Compound  Symmetry  System  Method  Remark  Volume [Å³/atom]  expt.
tetragonal LaB₁₂Pb  P4/mmm  -  PET-MAD-S 1.6 (machine-learned potential)  -  10.4  -
orthorhombic Sn₂Si  Imma  -  GFN1-xTB (tight binding)  -  29.3  -
Bi2FeAlO6  R3  -  MACE-MPA-0 (machine-learned potential)  not the ground state  12.4  -
trigonal MgCdZn₄O₆  P3m1  -  DFT (PBE)  -  13.1  -
La2AuAgSb4  P-4m2  -  r2SCAN meta-GGA  -  26.6  -
La4S3Te3  R3m  -  optB86b-vdW  -  33.0  -
pilsenite (Bi4Te3)  R-3m  -  DFT (PBE)  -  36.5  volume = 34.22 Å³/atom (diffraction)
trigonal K₂NaCl₃  P3̄m1  -2.4% biaxial strain parallel to (0001)  DFT (PBE)  -  28.2  -
NaTl-type LiIn  -  -  r2SCAN meta-GGA  -  19.8  volume = 19.53 Å³/atom (diffraction)
orthorhombic TiPdSi₂  Pmc2₁  -1.5% biaxial strain parallel to (001)  DFT (PBEsol)  -  14.3  -
trigonal MoVS₃Se  P3m1  +0.75% [11̄00] uniaxial strain  PBE+D3(BJ)  -  17.6  -
Sb  Pm-3m  -  DFT (PBE)  -  30.0  volume = 31.55 Å³/atom (diffraction)
phenacite-type Ge₃N₄  -  +1.5% [0001] uniaxial strain  SevenNet-l3i5+D3(BJ) (machine-learned potential)  -  12.6  -
B20 PtAl  P2₁3  -  PET-OMAD-S (machine-learned potential)  -  14.4  -
Sn2SSe  R-3m  -  LAK  -  27.8  -
MnGe2  Fmmm  -  PET-OMat-S (machine-learned potential)  not the ground state  14.8  -
Nb3Br8  R-3m  -  DFT-LDA  -  24.2  volume = 25.64 Å³/atom (diffraction)
LiNbO3-type MgSiO₃  -  -  rigid-ion Morse (force field)  -  8.9  MgSiO3 (Pbca): volume = 10.39 Å³/atom (diffraction)
TiO2  P42/nmc  at 7.5 GPa  GFN1-xTB (tight binding)  -  9.0  TiO2 (P42/mnm) at ambient pressure: volume = 10.41 Å³/atom (diffraction)
monoclinic Hf₂Ti₃NbN₆  C2/m  -1% biaxial strain parallel to (001)  PET-MAD-S 1.6 (machine-learned potential)  -  10.3  -
hexagonal close-packed Zr  -  -  DFT-LDA  -  21.9  volume = 23.28 Å³/atom (diffraction)
orthorhombic Al₃As₂Sb  Imm2  -  DFT (PBE)  -  25.8  -
L12 Fe₃Al  Pm3̄m  -  WC  -  11.7  -
rhombohedral Zr₄WC₅  R3̄m  -  DFT (PBEsol)  -  12.1  -
trigonal Al₃P₂As  P3m1  -  DFT-LDA  -  20.8  -
tetragonal MnFeNi₆  P4/mmm  +2.4% [001] uniaxial strain  MEAM (force field)  -  11.3  -
hexagonal ZnSiN₂  P6̄m2  -  optB88-vdW  -  12.5  -
monoclinic SiGe₂N₄  P2₁/m  +2% biaxial strain parallel to (010)  DFT (PBEsol)  -  12.1  -
tetragonal Mo₂N  I4₁/amd  -  SevenNet-l3i5 (machine-learned potential)  -  12.2  volume = 11.76 Å³/atom (diffraction)
orthorhombic SiGe  Pmm2  +1.5% biaxial strain parallel to (001)  PET-MAD-S 1.6 (machine-learned potential)  -  21.8  -
orthorhombic ZrTiSi₄  F222  +0.8% biaxial strain parallel to (010)  DFT (PBEsol)  -  15.3  -
monoclinic HfPtS₄  P2/m  +0.75% biaxial strain parallel to (100)  PBE+D3(BJ)  -  19.9  -